DFT results

We ran PBE on a 2D sheet of indium monosulfide and found that its theoretical VBM–CBM gap is 1.7 eV.
When TiWS₂Se₂ (P3m1, No. 156) (external pressure of 1.5 GPa) is calculated with vdW-DF-cx, the volume per atom is 19 Å³ per atom.
When unstrained ZnGeN2 (Pna21) is measured, the volume is 11.40 Å³/atom (diffraction). When beta-NaFeO2-type zinc germanium nitride (-1.5% (001) biaxial strain) is calculated with PBEsol, the volume per atom is 11 Å³ per atom.
Measurements on InP (P63mc) find an electron mass of 0.078 m_e (nanostructure, along c, magneto-photoluminescence up to 29 T). We ran LDA on wurtzite InP (P63mc) and found that its electron effective mass is 0.05 m0.
In experiments on unstrained Bi2Rh (phase not stated), the band gap is 0 eV (a metal, no gap). When α-Bi₂Rh (-1.5% (001) biaxial strain) is calculated with LDA, the theoretical VBM–CBM gap is 0.0 eV.
We ran rev-vdW-DF2 on Al₆Ru₃Ti (Amm2, No. 38) and found that its theoretical VBM–CBM gap is 0.0 eV.
We ran PBE on ScTaO4 (P-4m2) (at 2.5 GPa) and found that its hole conductivity effective mass (directional harmonic mean) is 1.158 m0.
We ran rev-vdW-DF2 on PtTiS₄ (P2/m, No. 10) and found that its heat of formation is -0.9 eV per atom.
We ran PBE on MoW₃Ge₂Si₆ (C2/m, No. 12) and found that its density of states within about 0.4 eV of the Fermi energy is 0.168 states/eV per atom.
Measurements on ErFeO3 (Pnma) find a formation enthalpy of -1397 kJ/mol (compiled experimental thermochemistry). When ErFeO₃ orthoferrite is calculated with PBE+U, the heat of formation is -2.9 eV per atom.
We ran PBEsol on HfNF (F-43m, No. 216) (-3.6% [111] uniaxial strain) (remark: doubtful) and found that its σ (uniaxial, tension positive) is -5.584 GPa.
When unstrained ZnS (β, F-43m) is measured, the band gap is 3.6 eV (0 K). When zinc sulphide (F-43m, No. 216) (using the ZnSe cell parameters) is calculated with HSE06@PBE, the theoretical direct band gap is 2.631 eV.